DFT results

## NaSr8Ta3O15 (P3, trigonal)
r2SCAN meta-GGA results
average volume per atom: 16 Å³/atom

## CaMnBeP2 (P2_1/c, monoclinic)
r2SCAN meta-GGA results
magnetic moment per atom: 0.0 Bohr magnetons per atom

## Be7B2C3 (P6_3mc, hexagonal)
r2SCANh results
average volume per atom: 7 Å³/atom

## NaCdInSb2(201) slab (P2/m, monoclinic)
r2SCAN+rVV10 results
surface energy σ: 0.4 J m-2

## Cu5FeRh6O13 (P-6m2, hexagonal), double counting: following, kelvin: 600
r2SCAN+DMFT at 600 K results
magnetic-ion contribution to the states at the poorer edge of the DMFT gap (0 if there is no gap or a wide band sets it): 0.00 %

## Mo2SiO6 (Pnma, orthorhombic)
the learned potential PET-MAD, at its own relaxed structure and not DFT's results
volume V after geometry optimisation with a machine-learned force field: 11.26 Å³/atom
MLFF-predicted E_form after MLFF relaxation: -2.312 eV/atom
ML-potential decomposition energy (negative if stable, all structures relaxed with the same potential): 102 meV atom⁻¹

## Ag2ZrGa (Pmma, orthorhombic)
r2SCAN meta-GGA results
heat of formation: -0.3 eV/atom

## thulium(III) sulfide (Tm2S3) (P2/m, monoclinic)
r2SCAN meta-GGA results
average volume per atom: 28 Å³/atom
lab value: Tm2S3 (R-3c): volume 24.11 Å³/atom (diffraction)

## Ga6AlAs7 (I-4m2, tetragonal)
AMSET (on r2SCAN's bands) results
μe in the photovoltaic cell: 5639.4 cm²/Vs
hole mobility μp in the solar cell: 290.4 cm²/Vs

## Ba3CaGeN4 (P213)
r2SCAN meta-GGA results
magnetic moment per atom: 0.0 Bohr magnetons per atom

## TmSc3O6 (P2_1/m, monoclinic)
r2SCAN meta-GGA results
remark: 4f moments left out
magnetic moment per atom: 0.0 Bohr magnetons per atom

## VMo2S4 (C2/m, monoclinic)
r2SCAN meta-GGA results
magnetic moment per atom: 0.0 Bohr magnetons per atom

## CaLa2PtO6 (P2_1/m, monoclinic), spin-paired calculation
r2SCAN meta-GGA results
calculated VBM–CBM gap: 2.0 eV

## Mn8CuAl3B8 (P2/m), (22-1) surface
r2SCAN meta-GGA results
surface energy σ: 2.1 J m-2

## RaTl2GePo4(210) slab (P-42_1c, tetragonal)
r2SCAN meta-GGA results
remark: perhaps lowered by a distortion
surface energy σ: 0.2 J m-2

## Cs2AgScF6 (Fm-3m, cubic)
r2SCAN meta-GGA results
crystallographic density Dx: 4.90 g/cm3
energy relative to competing phases: -19 meV atom⁻¹
energy of cohesion: 4.57 eV/atom

## Co8Ni3Pt5 (P4/mmm)
r2SCAN meta-GGA results
modulus of rigidity: 93 GPa
Young's modulus: 244 GPa

## K8Pb2O7(O2) (P1)
HSE06 hybrid DFT results
calculated Eg (direct): 2.66 eV
calculated band gap with SOC: 2.68 eV

## ScZrN (P4/mmm, tetragonal)
r2SCAN meta-GGA results
heat of formation: -1.4 eV/atom

## MoTcBr7 (C2/m, monoclinic)
r2SCAN+rVV10 results
crystallographic density Dx: 5.28 g/cm3
energy relative to competing phases: 57 meV atom⁻¹
energy of cohesion: 3.16 eV/atom

## Rh2Al2Bi (C2/m)
r2SCAN+rVV10 results
crystallographic density Dx: 8.93 g/cm3
energy relative to competing phases: 58 meV atom⁻¹
energy of cohesion: 5.20 eV/atom
DOS at EF: 0.23 per eV per atom

## K4Mg2OsTaO6F6 (P4/nmm, tetragonal)
r2SCAN+rVV10 results
highest magnetic moment on any atom: 1.14 μ_B
magnetization: 0.00 T
E(lowest non-FM order) − E(FM): -179 meV per magnetic atom

## CdSn2As (P-3m1, trigonal), start: HSE06
G₀W₀@HSE06 with spin-orbit coupling results
G₀W₀ margin of the topological class: 0.18 eV

## CoPd3Ge2 (P-62m), (10-10) surface
r2SCAN meta-GGA results
E_vac − EF: 4.7 eV